Q: What does DFT-r2SCAN give for a (110) slab of CsRbAu2 (#38) (12.1 Å film)?
A: The nearest-neighbor distance averaged over all atoms is 3.209 Å, the geometric slab thickness excluding atomic radii is 10.89 Å and the shortest interatomic distance is 2.905 Å.

Q: What does LDA (VWN) give for Ba2Sr2SO3 (#139)?
A: The average electron effective mass is 0.47 mₑ.

Q: What does HISS give for a (110) slab of Fe4Pt (#87) (4.6 Å film)?
A: The average DOS within approximately ±0.2 eV of the Fermi level is 0.206 states/eV per atom, the electron spin polarization in an energy window around EF is 41.12 % and the largest atomic spin magnetic moment is 3.443 Bohr magnetons.

In the lab, undoped ZnP2 (beta, monoclinic, P21/c) shows a band gap of 1.6 eV (exciton optical spectroscopy).
Task: estimate the DFT-HSE06 result for Cd at the Zn position (site 1 of 2) in beta-zinc diphosphide (#14) (1 in 8).
Answer: calculated largest gap near EF 1.343 eV and calculated ε(lowest unoccupied) − ε(highest occupied) 1.343 eV